First-principles data

Crystal	Space group	measured	Theory	Remark	Result
Rh3Bi2S2	R-3m	-	DFT-r2SCAN	the magnetic order is undecided	max. atomic moment 0.21 μ_B; magnetisation μ0M 0.00 T; unsigned degree of spin polarisation at EF 0.00 %; FM stabilisation energy against the most favourable competing order -1 meV per magnetic atom
Ta2V4O9	P-3c1	-	DFT-r2SCAN	-	max. atomic moment 2.04 μ_B; magnetisation μ0M 0.00 T; FM stabilisation energy against the most favourable competing order -257 meV per magnetic atom
MnPt3O8	Pmc21	-	DFT-HSE06	the magnetic order is undecided	max. atomic moment 2.64 μ_B; magnetisation μ0M 0.00 T; FM stabilisation energy against the most favourable competing order -1 meV per magnetic atom
Co₃PtGa₅	R3m	-	DFT-r2SCAN	-	max. atomic moment 1.10 μ_B; magnetisation μ0M 0.00 T; unsigned degree of spin polarisation at EF 0.00 %
Ba₄Cu₃O₇	Cmmm	-	r²SCAN+U	-	max. atomic moment 0.55 μ_B; magnetisation μ0M 0.01 T; unsigned degree of spin polarisation at EF 11 %; FM stabilisation energy against the most favourable competing order -151 meV per magnetic atom
InHfN2	R-3m	-	DFT-r2SCAN	-	max. atomic moment 0.10 μ_B; magnetisation μ0M 0.00 T; unsigned degree of spin polarisation at EF 0.00 %; FM stabilisation energy against the most favourable competing order -5.9 meV per magnetic atom
NiTi₂O₅	Cmcm	-	r²SCAN+U	-	max. atomic moment 1.68 μ_B; magnetisation μ0M 0.00 T; FM stabilisation energy against the most favourable competing order -2 meV per magnetic atom
MnFeNiSi	F4̄3m	-	DFT-r2SCAN	-	max. atomic moment 3.19 μ_B; magnetisation μ0M 1.31 T; unsigned degree of spin polarisation at EF 100 %; FM stabilisation energy against the most favourable competing order 78 meV per magnetic atom
YTc2Ge2	I4/mmm	-	DFT-r2SCAN	-	max. atomic moment 1.07 μ_B; magnetisation μ0M 0.33 T; unsigned degree of spin polarisation at EF 4 %; FM stabilisation energy against the most favourable competing order 11 meV per magnetic atom
CuV₂O₆	P1̄	ordered moment 0.72 μB (triclinic, for Cu, 0 K, powder neutron diffraction with NMR extrapolation)	r²SCANh	the magnetic order is undecided	max. atomic moment 0.72 μ_B; magnetisation μ0M 0.11 T; FM stabilisation energy against the most favourable competing order 0.0 meV per magnetic atom
NaFe(SeO₃)₂	P3̄m1	-	DFT-r2SCAN	-	max. atomic moment 3.95 μ_B; magnetisation μ0M 0.00 T; FM stabilisation energy against the most favourable competing order -26 meV per magnetic atom
CaFeC	P4₂/nnm	-	DFT-r2SCAN	-	max. atomic moment 2.53 μ_B; magnetisation μ0M 0.00 T; unsigned degree of spin polarisation at EF 0.00 %; FM stabilisation energy against the most favourable competing order -247 meV per magnetic atom
Y₆BeI₁₂	Pm	-	DFT-r2SCAN	the magnetic order is undecided	max. atomic moment 0.40 μ_B; magnetisation μ0M 0.07 T
Nb₃V₂O₆	R3	-	r²SCAN+U	-	max. atomic moment 2.10 μ_B; magnetisation μ0M 0.00 T; FM stabilisation energy against the most favourable competing order -168 meV per magnetic atom
SrTcO₃	P6₃/mmc	SrTcO3 (perovskite, Pnma): ordered moment 1.9 μB (powder, for Tc, earlier experiment)	DFT-r2SCAN	the magnetic order is undecided	max. atomic moment 1.25 μ_B; magnetisation μ0M 0.00 T
Mg₈Ni₃Mn₂O₁₃	P1̄	-	r²SCAN+U	-	max. atomic moment 4.18 μ_B; magnetisation μ0M 0.00 T; FM stabilisation energy against the most favourable competing order -40 meV per magnetic atom
SrMn(CO₃)₂	P3̄1c	-	r²SCAN+U	-	max. atomic moment 4.29 μ_B; magnetisation μ0M 0.00 T; FM stabilisation energy against the most favourable competing order -4 meV per magnetic atom
CrMnSi4	F222	-	DFT-r2SCAN	-	max. atomic moment 1.04 μ_B; magnetisation μ0M 0.00 T; unsigned degree of spin polarisation at EF 0.00 %; FM stabilisation energy against the most favourable competing order -30 meV per magnetic atom
V₂IClF₄	Pmma	-	r²SCAN+U+rVV10	the magnetic order is undecided	max. atomic moment 1.59 μ_B; magnetisation μ0M 0.31 T; unsigned degree of spin polarisation at EF 100 %; FM stabilisation energy against the most favourable competing order 0.1 meV per magnetic atom
MnPtGe	Pnma	MnPtGe (P-62c): saturation moment per atom 1.1 μB (powder, 1.8 K, SQUID magnetometry)	DFT-r2SCAN	-	max. atomic moment 4.15 μ_B; magnetisation μ0M 0.00 T; unsigned degree of spin polarisation at EF 0.00 %; FM stabilisation energy against the most favourable competing order -50 meV per magnetic atom
SrCu3O4	Pm-3n	-	DFT-HSE06	-	max. atomic moment 0.67 μ_B; magnetisation μ0M 0.00 T; FM stabilisation energy against the most favourable competing order -44 meV per magnetic atom
Mn4Fe	P213	-	DFT-r2SCAN	-	max. atomic moment 3.68 μ_B; magnetisation μ0M 0.00 T; unsigned degree of spin polarisation at EF 0.00 %
FeRh₁₅O₂₄	P1	-	r²SCAN+U	-	max. atomic moment 3.89 μ_B; magnetisation μ0M 0.00 T; FM stabilisation energy against the most favourable competing order -5 meV per magnetic atom
V₂TcFe	Fm3̄m	-	DFT-r2SCAN	-	max. atomic moment 2.43 μ_B; magnetisation μ0M 0.21 T; unsigned degree of spin polarisation at EF 39 %; FM stabilisation energy against the most favourable competing order 22 meV per magnetic atom